Computed values

Calculations on AgAu₂PSe₄ (space group I222) (at 1.5 GPa) with SOGGA yield a cell volume per atom of 21.0 Å3/atom.
Calculations on GaAl₃Sb₃As (space group R3m) with MACE-MPA-0 (machine-learned potential) yield a lowest ω_opt(Γ) (< 0 if imaginary) of 42.31 1/cm.
With r²SCAN+D3(BJ), we obtain for HfNCl (space group Pmmn) (remark: without LO-TO splitting) a highest-frequency Γ mode without LO–TO splitting of 700 1/cm. Experimentally, HfNCl (R-3m) has a highest zone-centre phonon of 633 cm⁻¹ (Raman spectroscopy).
With PBEsol, we obtain for TlHfS2Cl (space group P21/m) a VRH shear modulus G of 12.23 GPa, a Hill Young's modulus EH of 32.18 GPa, a Poisson's ratio (Hill) of 0.316, a speed of sound (longitudinal, polycrystalline) of 2.689 km/s and an aggregate shear-wave velocity VS of 1.395 km/s.